| crystal | symmetry | system | measured | theory | result |
|---|---|---|---|---|---|
| pyrite-type RuO2 | - | - | a = 4.859 Å (time-of-flight neutron powder diffraction) | r²SCAN0 | lattice parameter a 4.840 Å |
| β-AgI | P63mc | on the r2SCAN+rVV10 structure | band gap 2.8 eV (wurtzite, 300 K) | HLE17 | calculated min. direct gap 2.76 eV |
| spinel Cr2ZnS4 | - | - | - | revTPSS | ΔH_f -0.78 eV per atom |
| AgCs2SbCl6 double perovskite | Fm-3m | - | - | r²SCAN, corrected for spin-orbit coupling | calculated band gap 1.60 eV |